HfN₂Ta (C2)
functional: DFT-PBEsol
theoretical VBM–CBM gap: 0.00 eV

ordered InTe₀.₅Se₀.₂₅S₀.₂₅ (P3m1), uniaxially strained by +1% along [112̄0]
functional: hybrid DFT (HSE06)
remark: doubtful: the step to a band edge, which was taken from another method's bands, may not hold here
theoretical VBM–CBM gap: 0.43 eV

AuGaSeTe (P3m1)
functional: PBEsol+D3
theoretical VBM–CBM gap: 0.00 eV

ordered Cd₀.₅Zn₀.₅Te (P3m1), biaxially strained by -1% in the (0001) plane
functional: PBEsol+D3+SOC
theoretical VBM–CBM gap: 0.29 eV

ordered GeS₀.₅Te₀.₅ (Cm), biaxially strained by -0.75% in the (100) plane
functional: PBE0@PBE
theoretical VBM–CBM gap: 1.20 eV

LaO₉Ta₃ (C2/m), uniaxially strained by -1.6% along [001]
functional: DFT-PBEsol
theoretical VBM–CBM gap: 2.27 eV
lab value: unstrained LaO9Ta3 (perovskite): band gap = 3.87 eV

ordered Hf₀.₅Zr₀.₅Br₄ (P2), lattice fixed to that of HfZrCl₈
functional: HSE06@PBE
theoretical VBM–CBM gap: 3.71 eV

AlN₄Ti₃ (Pm3̄m)
functional: DFT (LDA)
theoretical VBM–CBM gap: 0.00 eV

Ga8P7Sb (Cm), +3% uniaxial strain along [010]
functional: HSE06@PBE
theoretical VBM–CBM gap: 0.98 eV

ordered Na₀.₅Li₀.₅NbO₃ (R3), under an applied pressure of 2 GPa
functional: DFT-PBEsol
theoretical VBM–CBM gap: 3.15 eV

ordered Hf₀.₇₅Ti₀.₂₅O₂ (C222)
functional: hybrid DFT (HSE06)
theoretical VBM–CBM gap: 4.59 eV

germanium(II) sulfide, 2D form
functional: HSE06@PBE
theoretical VBM–CBM gap: 1.86 eV

AlBGa₂N₄ (P3m1), under an applied pressure of 6 GPa
functional: HSE06@PBE
theoretical VBM–CBM gap: 4.62 eV

CdF₄Sr (P4/mmm)
functional: HSE06@PBE
theoretical VBM–CBM gap: 6.19 eV

zirconium orthosilicate (Cmmm)
functional: hybrid DFT (HSE06)
theoretical VBM–CBM gap: 3.09 eV
lab value: ZrSiO4 (I41/amd): band gap = 7.1 eV (estimate from synchrotron-excited luminescence spectra)

HfNbO₄ (P4̄m2), +1.5% uniaxial deformation along [100], cell otherwise fixed
functional: DFT (r2SCAN)
theoretical VBM–CBM gap: 0.00 eV

platinum monosulfide (P4₂/mmc), +1.5% biaxial strain parallel to (100), zero out-of-plane strain
functional: GFN1-xTB (tight binding)
theoretical VBM–CBM gap: 0.00 eV
lab value: unstrained PtS (P42/mmc): optical gap = 0.8 eV (298 K)

ordered LiCd₀.₅Zn₀.₅F₃ (R3), uniaxially strained by +1.6% along [112̄0]
functional: HSE06@PBE
theoretical VBM–CBM gap: 6.26 eV

GeNa₂S₃ (Cmc2₁)
functional: rSCAN
theoretical VBM–CBM gap: 2.85 eV

Ag₂AuBi (P6̄m2)
functional: PBEsol+D3(BJ)
theoretical VBM–CBM gap: 0.00 eV

Pb2TiSnO6 (P4/mmm), at 3 GPa
functional: DFT-PBE
theoretical VBM–CBM gap: 1.86 eV

2H-CuInO2 (P63/mmc)
functional: r2SCANh
theoretical VBM–CBM gap: 1.28 eV

aluminium oxide (R3̄)
functional: GLLB-SC
theoretical VBM–CBM gap: 9.52 eV
lab value: Al2O3 (α (sapphire), R-3c): band gap = 8.8 eV

CCaFKO₃ (P6̄m2)
functional: GLLB-SC
theoretical VBM–CBM gap: 8.75 eV